Computed values

According to PBEsol, In3 Ni6 Pd1 Sn2 (P-3m1) has a calculated band gap E<sub>g</sub> of 0.00 eV.
At the LDA level, Y3Ni2Ag3 (P-62m) (-2% biaxial strain in the (0001) plane) shows a calculated band gap E<sub>g</sub> of 0.00 eV.
At the HISS+SOC level, TiNb (Pmmn) shows a calculated band gap E<sub>g</sub> of 0.00 eV.
Measurements on Ge1 P2 Zn1 (I-42d) find a band gap of 2.0 eV (single crystal, absorption edge and electroreflectance). At the evGW0@r2SCAN level, Ge1 P2 Zn1 (Aem2) shows a calculated band gap E<sub>g</sub> of 0.97 eV.
According to HSE06+D3(BJ), C15H7Cl2N4O2 (P21/c) (remark: doubtful: the cell isn't fully relaxed) has a calculated band gap E<sub>g</sub> of 0.80 eV.
At the HSE06 level, As2 B5 N1 Sb2 (R3m) shows a calculated band gap E<sub>g</sub> of 0.00 eV.
According to r2SCAN-L, In1 Mg1 Ni1 Pd1 (F-43m) has a calculated band gap E<sub>g</sub> of 0.00 eV.
As measured, CuAlSe2 (I-42d) has a band gap of 2.7 eV. According to M05, chalcopyrite CuAlSe<sub>2</sub> has a calculated band gap E<sub>g</sub> of 3.39 eV.
At the HSE03 level, Mn1 Pt1 Sn1 (F-43m) (on the lattice of UPtSn) shows a calculated band gap E<sub>g</sub> of 0.00 eV.
According to SOGGA, Ti2CdI4 (C2/m) has a calculated band gap E<sub>g</sub> of 0.00 eV.
At the HSE06 level, Ga1 In1 O6 W1 (P-31c) (-1% uniaxial strain along [0001]) shows a calculated band gap E<sub>g</sub> of 4.11 eV.
At the LDA level, B3 Cs1 S5 (P1) (-3% uniaxial strain along [100]) shows a calculated band gap E<sub>g</sub> of 2.31 eV.